Calculated properties

HSE06 predicts that CoIr3Sb4Te4 [R3] has a calculated smallest direct gap of 1.394 eV.

PBEsol gives double perovskite strontium aluminum niobate ((001) plane strained biaxially by +2%) a calculated smallest direct gap of 2.894 eV.

PBEsol predicts that AgIn2PS2 [I-4m2] (remark: doubtful: the gap is so narrow that the bands may be crossed or inverted) has a calculated smallest direct gap of 0.098 eV.

Experiment gives SiC (3C, F-43m) a smallest direct gap of 6.0 eV (298 K). HSE06 gives SiC (silicon carbide) [Pnnm] a calculated smallest direct gap of 2.846 eV.

TASK gives Ge2Si [P-3m1] (+1.5% biaxial strain in the (0001) plane) a calculated smallest direct gap of 0.809 eV.

HSE06 predicts that Cs4RbCuO2Te [P4/mmm] (shear strain of +3.38% between the [110] and [001] directions) has a calculated smallest direct gap of 1.978 eV, an energy difference ΔE with respect to the unstrained lattice of 0.728 meV per atom and a shear stress σs of 0.187 GPa.

HSE06 predicts that InPO2S2 [P1] (on the lattice of GaPO2S2) has a calculated smallest direct gap of 4.159 eV.

vdW-DF-cx predicts that In3Al4P7 [R3m] has a calculated smallest direct gap of 1.670 eV.

PBEsol+D3 gives GaAl2PAs2 [P3m1] (-1.2% biaxial strain in the (0001) plane) a calculated smallest direct gap of 1.526 eV.

In the lab, Ga2S3 (Cc) at ambient pressure shows a band gap of 2.8 eV. HSE06 predicts that monoclinic gallium(III) sulfide [Cc] (at 8 GPa) has a calculated smallest direct gap of 3.286 eV.

rSCAN predicts that TiSi2C3 [P3m1] ((10-10) plane strained biaxially by +0.5%) has a calculated smallest direct gap of 1.480 eV.

In the lab, unstrained InS (Pnnm) shows a smallest direct gap of 2.45 eV (single crystal, 290 K, electroreflectance). HSE06 gives InS (indium monosulfide) [Pnnm] (under biaxial strain of -3.6% in the (100) plane, other dimensions fixed) (remark: doubtful: the result may owe much to the strain of another method's geometry) a calculated smallest direct gap of 2.743 eV.

PBEsol predicts that AlScGe2O7 [C2] has a calculated smallest direct gap of 4.053 eV.

Measurements on SnO2 (P42/mnm) find a band gap of 3.5 eV (n-type electrode). HSE06@PBE predicts that rutile tin dioxide (at 10 GPa) has a calculated smallest direct gap of 3.282 eV.

r2SCAN gives Al6WO12 [R-3] a calculated smallest direct gap of 3.660 eV.

vdW-DF3-opt2 gives K2Ba2BiSb [P-4m2] ((100) plane strained biaxially by -2.25%) a calculated smallest direct gap of 0.841 eV.

DD-RSH-CAM predicts that CdMg3Se4 [R-3m] has a calculated smallest direct gap of 2.642 eV.

r²SCAN50 predicts that OsTeSe [Pmn21] (cell parameters taken from FeTeSe) has a calculated smallest direct gap of 3.722 eV.

evGW0@r²SCAN gives NaBO2 (sodium metaborate) [Cc] a calculated smallest direct gap of 7.738 eV.

r²SCAN0 gives Zn3CdSSe2Te [P1] (-0.8% [001] uniaxial strain) a calculated smallest direct gap of 2.944 eV.

HISS+SOC gives Hg3Zn2SeTe4 [R3m] a calculated smallest direct gap of 0.242 eV.

As measured, SnSe2 (P-3m1) has a smallest direct gap of 1.62 eV (optical measurement). HSE06+D3 gives CdI2-type tin diselenide a calculated smallest direct gap of 1.929 eV.

SG4 predicts that Al3BP4 [Amm2] has a calculated smallest direct gap of 0.828 eV.

rVV10 gives VF5 (vanadium pentafluoride) [Cc] a calculated smallest direct gap of 3.202 eV.